Computed values

Crystal	Space group	System	Method	Remark	Result	measured
Ti2TaMoC3	P-1	P-1 ordering, 60% unlike pairs	r2SCAN meta-GGA	-	ρ_calc 8.237 g cm⁻³; average nearest-neighbor distance ⟨dNN⟩ 2.102 angstrom; lattice constant a 5.327 angstrom; unit-cell parameter b 6.153 angstrom; unit-cell parameter c 6.154 angstrom	-
MnCrB8	P2/m	-	r2SCAN meta-GGA	-	calculated energy gap 0.00 eV	-
C14H24Si2	C2/m	-	HSE06+D3	-	lattice constant a 13.91 angstrom; unit-cell parameter b 10.52 angstrom; unit-cell parameter c 5.583 angstrom; ρ_calc 1.057 g cm⁻³; average nearest-neighbor distance ⟨dNN⟩ 1.133 angstrom; conventional unit-cell parameter β 107.1 °	a = 14.083, b = 10.649, c = 5.723 Å (single crystal, 173 K, single-crystal X-ray diffraction, on the paper's own axes)
Co2Ga2Ge	P-3m1	-	DFT-LDA	-	average DOS within approximately ±0.2 eV of the Fermi level 0.660 states/eV per atom	-
LaCo	P63/mmc	(0001) in-plane biaxial strain of +1%, no out-of-plane cell relaxation	r2SCAN meta-GGA	doubtful	net magnetic moment μ 0.30 μB/atom	-
Zr3Se2Te4	P-3m1	ε_biax = -1.5% in the (0001) plane	HSE06+D3(BJ)	-	calculated energy gap 0.00 eV	-
Cu3Ge	Pm-3m	+1.5% shear strain between [001] and [110]	r2SCAN meta-GGA	-	average nearest-neighbor distance ⟨dNN⟩ 2.584 angstrom; shortest Ge–neighbor distance in the first coordination shell 2.584 angstrom; maximum first-shell Ge–neighbour separation r_max 2.612 angstrom	-
C3H3BrN2O3	P21/m	-	HSE06+D3(BJ)	doubtful: it includes the strain energy of another functional's geometry	ΔHf -0.10 eV per atom	-
rutile-type PdF2	P42/mnm	started as Pnnm	PET-MAD-S 1.6 (machine-learned potential)	-	relative energy (rutile phase = 0) 0.00 meV/atom	-
Rb2GeBr2I2	I4/mmm	ε_biax = -1% in the (001) plane	r2SCAN meta-GGA	-	hole effective mass mh* harmonically averaged over directions 0.153 m0; E(ε) − E(0) 1.222 meV/atom; average in-plane normal stress (+ tensile, − compressive) -0.481 GPa	-
HfTiNbSn	P4mm	-	DFT (PBEsol)	-	average DOS within approximately ±0.2 eV of the Fermi level 0.709 states/eV per atom; ⟨vF⟩ 3.727 10⁵ m/s	-
Ti3O	R32	at 6 gigapascals	DFT (PBEsol)	-	volume per atom 12.8 Å³ per atom	Ti3O (P-31c) at ambient pressure: volume = 13.72 Å³/atom (diffraction)